| compound | space group | system | experiment | functional | remark | result |
|---|---|---|---|---|---|---|
| KNiO6I | P312, No. 149 | uniaxial strain ε = -1.2% along [0001] | - | hybrid DFT (HSE06) | - | V/N 14.2 Å^3/atom |
| PbH3Cl | Cmc21, No. 36 | - | - | DFT (LDA) | doubtful: it includes the strain energy of another functional's geometry | formation enthalpy 0.04 eV/atom |
| CoPdNi4 | C2/m, No. 12 | uniaxial strain ε = -3% along [100] | - | hybrid DFT (HSE06) | - | theoretical band gap 0.00 eV |
| IrPbTe4 | P2/m, No. 10 | - | - | DFT (LDA) | - | V/N 27.1 Å^3/atom |
| Cd5Zn3Se6Te2 | R3m | - | - | Stillinger-Weber (force field) | - | Voigt–Reuss–Hill shear modulus 26.28 GPa; polycrystalline Young's modulus (Hill) 68.16 GPa; elastic stiffness constant C11 97.01 GPa; elastic stiffness constant C12 39.88 GPa; elastic stiffness constant C13 34.28 GPa; elastic stiffness constant C33 92.76 GPa |
| Rh6AgCu | C2/m, No. 12 | - | - | hybrid DFT (HSE06) | - | formation enthalpy 0.14 eV/atom |
| TiNbMoAl2 | P-1, No. 2 | uniaxial strain ε = -1% along [001] | - | PET-OMAD-S (machine-learned potential) | - | total energy per atom referenced to zero strain 0.710 meV per atom; uniaxial tensile stress (negative in compression) -1.426 GPa |
| RuIr | P-3m1, No. 164 | under biaxial strain of -2% in the (0001) plane | - | WC | doubtful: the average over energy may be far from the value at the Fermi level itself, and can even change the other way | density of states N(E) averaged over approximately E_F ± 0.2 eV 0.892 states/eV per atom |
| Pb4STe3 | R-3m | -3% biaxial strain in the (0001) plane | - | GW (G0W0 from r²SCAN) | - | theoretical band gap 0.33 eV |
| CsPH | C2/m, No. 12 | constrained to the CsAsH lattice | - | DFT (PBEsol) | - | Voigt–Reuss–Hill shear modulus 4.47 GPa; polycrystalline Young's modulus (Hill) 11.19 GPa; isotropic Poisson ratio (VRH) 0.253; longitudinal wave speed c_L in a polycrystal 2.015 km/s; isotropic aggregate V_S 1.159 km/s |
| FeB-type titanium monoboride | - | uniaxial strain ε = +3% along [100] | unstrained TiB (Pnma): volume = 10.67 Å³/atom (diffraction) | SevenNet-l3i5 (machine-learned potential) | - | V/N 10.8 Å^3/atom |
| Ca3Ta2O3Se4 | P63, No. 173 | - | - | hybrid DFT (HSE06) | - | V/N 20.3 Å^3/atom |
| Hf2Ti2Cu3 | P3m1, No. 156 | - | - | DFT (r2SCAN) | - | formation enthalpy -0.05 eV/atom |
| PbReF6 | R-3, No. 148 | - | - | DFT (r2SCAN) | doubtful | hole effective mass m_h* harmonically averaged over directions 2.871 m0 |
| Re7Fe | Fm-3m, No. 225 | - | - | LDA (VWN) | - | net magnetization 0.03 Bohr magnetons per atom |
| In2O3 | Cmc21 | +1.5% biaxial strain in the (001) plane | unstrained In2O3 (Ia-3): optical gap = 3.7 eV (roughly, the onset of strong absorption, above a weak onset, at an unstated temperature) | hybrid DFT (HSE06) | - | theoretical direct band gap 2.627 eV; total energy per atom referenced to zero strain 3.006 meV per atom; mean in-plane stress σ_∥ (positive = tensile) 1.662 GPa |
| Y6Rh2Al5SnGe4 | Amm2 | - | - | r²SCAN-L | doubtful: it includes the strain energy of another functional's geometry | formation enthalpy -0.86 eV/atom |
| MgZn6S6Se | R3m, No. 160 | - | - | SG4 | - | effective mass of electrons 0.16 m0 |
| MgZrCo2 | Fm-3m, No. 225 | - | - | hybrid DFT (HSE06) | - | formation enthalpy -0.02 eV/atom |
| VAu2 | Cmcm, No. 63 | under biaxial strain of +3.6% in the (010) plane | unstrained VAu2 (Cmcm): volume = 15.93 Å³/atom (diffraction) | hybrid DFT (HSE06) | - | V/N 17.9 Å^3/atom |
| Pd5Au | Cmmm, No. 65 | - | - | DFT (r2SCAN) | - | V/N 15.4 Å^3/atom |
| beta-quartz GeO2 | P6222 | - | GeO2 (rutile, P42/mnm): band gap = 4.68 eV (10 K, optical absorption) | hybrid DFT (HSE06) | - | theoretical direct band gap 5.351 eV |
| L12 Ni3Fe | - | - | saturation moment per atom = 1.2 μB (Cu3Au type, 0 K, ordered state) | PBEsol+SOC | - | net magnetization 1.18 Bohr magnetons per atom |
| MgCd2Zn3Te6 | P3m1, No. 156 | - | - | HLE16 | - | hole effective mass m_h* harmonically averaged over directions 0.460 m0 |